Calculated properties

Crystal  Symmetry  System  Theory  Remark  Result  experiment
Re2 Ta1 V1  P2/m, No. 10  in the TaNbRe2 lattice  PBE  -  density of states within about 0.2 eV of the Fermi level 0.609 states/eV per atom; mean Fermi velocity 5.051 10⁵ m/s  -
Bi1 Cu1 Li2  Fm-3m, No. 225  -  AM05  -  computed band gap 0.00 eV  -
Co1 In2 Li4 Zn1  R3m, No. 160  -1.6% (10-10) biaxial strain  PBEsol  -  volume 14.9 Å³/atom  -
S1 Sn1  -  2D slab  HSE06@PBE  -  ionization energy 4.67 eV  -
Cd1 F8 Sr3  Pm-3m, No. 221  -  PET-MAD-S 1.6 (machine-learned potential)  -  shear modulus (Hill average) 31.62 GPa; Young's modulus (Hill average) 83.92 GPa; elastic constant C11 135.7 GPa; elastic constant C12 53.49 GPa; elastic constant C44 26.50 GPa; Poisson's ratio (Hill average) 0.327  -
SnSi7C8  Pm  -  LDA  -  hole mass (harmonic mean over directions) 0.673 m_e  -
C5 Ge4 Si5  Cm, No. 8  uniaxial [100] strain of -2.4%  PBE  -  computed band gap 0.00 eV  -
B11 TiCu  -  under 10 GPa  PBEsol  -  volume 13.0 Å³/atom  TiCu (P4/nmm) at ambient pressure: volume = 14.22 Å³/atom (diffraction)
rhombohedral GeTe  -  -  GW (G0W0 from PBEsol)  -  computed smallest direct gap 0.545 eV  -
Ni4AlSi  P-6m2  -  SevenNet-l3i5 (machine-learned potential)  -  volume 11.2 Å³/atom  -
Cu1 Na1 Nb1 O6 Ta1  R3, No. 146  -  optB86b-vdW  doubtful: it includes the strain energy of another functional's geometry  formation energy -2.44 eV/atom  -
Hf1 Ni2  Fd-3m, No. 227  in the HfZn2 lattice  r²SCAN  -  net magnetic moment 0.00 μB/atom  -
ordered Hf0.25Ti0.75O2  Immm, No. 71  under biaxial strain of +2.25% in the (001) plane, other dimensions fixed  GFN1-xTB (tight binding)  -  hole mass (harmonic mean over directions) 0.821 m_e; energy relative to the unstrained cell 11.14 meV/atom; mean in-plane stress, positive in tension 7.670 GPa  -
Ba1 O2 Pb1 S1  P4/mmm, No. 123  -  PBE  -  density 6.612 g/cm³; mean distance to the nearest neighbour 2.478 Å; lattice constant a 4.428 Å; lattice constant c 5.233 Å; mean distance from the Pb site to its 4 nearest neighbours 2.214 Å  -
C2 Hf1 W3  P6_3/mmc, No. 194  +2% (0001) biaxial strain  PBEsol  -  volume 13.4 Å³/atom  -
Li1 Mn1 O2  P2/c, No. 13  under 4 GPa  PBE+U  -  largest spin moment on one atom 3.715 μB  Li1 Mn1 O2 (Pmmn): ordered moment = 3.69 μB (for Mn, at 11 K, by neutron diffraction, on a powder)
fluorite TiO2  Fm-3m  -  GW (G0W0 from PBE)  -  computed band gap 2.20 eV  TiO2 (phase not stated): band gap = 3.0 eV (298 K)
open-framework Si (Si24)  Cmcm, No. 63  -  RPBE  doubtful  elastic Debye temperature 558.9 K  Si (diamond, Fd-3m): Debye temperature = 647 K (0 K)
Na4 O9 P2 Ti1  Cmme, No. 67  shear strain of +6.75% between the [010] and [100] directions  r²SCAN  -  energy relative to the unstrained cell 3.208 meV/atom; shear stress 1.609 GPa  -
KLiNb2O6  R32  at 12 GPa  PBEsol  -  change in volume -7.368 %  -
CuPO2H2  C2/m  -  PBE+D3(BJ)  -  formation energy -0.72 eV/atom  -
ordered Cd0.25Zn0.75O  Cm, No. 8  -  PET-OMAD-S+D3(BJ) (machine-learned potential)  -  volume 12.6 Å³/atom  -
Mo1 S1 Se1  P-6m2, No. 187  under biaxial strain of +1.6% in the (0001) plane, other dimensions fixed  PBE+D3(BJ)  doubtful  static dielectric constant 14.1  -
γ′-Pt3Al  -  +0.8% (001) biaxial strain  r²SCAN  -  density 17.13 g/cm³; mean distance to the nearest neighbour 2.751 Å; shortest distance from Al to its first shell of neighbours 2.751 Å; longest distance from Al to its first shell of neighbours 2.773 Å; strain normal to the (001) plane -0.860 %  unstrained Pt3Al (phase not stated): density = 17.453 g/cm³ (X-ray)